Within PBEsol, antiperovskite MgCNi3 is found to have a volume of 11 Å³/atom.
Mn2FeCo (space group P4mm) (+1.5% biaxial strain in the (110) plane) was studied in MEAM (force field), where its volume equals 12 Å³/atom.
Within MACE-MPA-0 (machine-learned potential), orthorhombic B1 O3 Sc1 (space group Pmmn) is found to have a volume of 11 Å³/atom. Experimentally, B1 O3 Sc1 (R-3c) has a volume of 9.93 Å³/atom (diffraction).
Ag3In2Sn (space group P4/mmm) (+1.5% uniaxial strain along [100]) was studied in MACE-MPA-0 (machine-learned potential), where its volume equals 22 Å³/atom.
orthorhombic Ge1 O3 Sn1 (space group Amm2) was studied in MACE-MPA-0 (machine-learned potential), where its volume equals 14 Å³/atom.
Within PET-OMAD-S (machine-learned potential), 2H-SiC (space group P6_3mc) is found to have a volume of 10 Å³/atom. Measurements on SiC (P63mc) find a volume of 10.34 Å³/atom (diffraction).
Within PBE, monoclinic Hf3 O8 Sn1 (space group P2/m) (3 GPa) is found to have a volume of 12 Å³/atom.
Within PBEsol, Ta2W3N5 (space group Cm) is found to have a volume of 10 Å³/atom.
tetragonal Fe1 O2 Zn1 (space group P4/mmm) was studied in PBEsol, where its volume equals 10 Å³/atom.
Cs2AgSbBr6 double perovskite ((001)-plane biaxial strain: -1%) was studied in PBEsol, where its volume equals 34 Å³/atom.
SnSi3C4 (space group P-43m) (at 4 GPa) was studied in PBEsol, where its volume equals 11 Å³/atom.
TaMoN2 (space group P-3m1) was studied in PBE, where its volume equals 11 Å³/atom.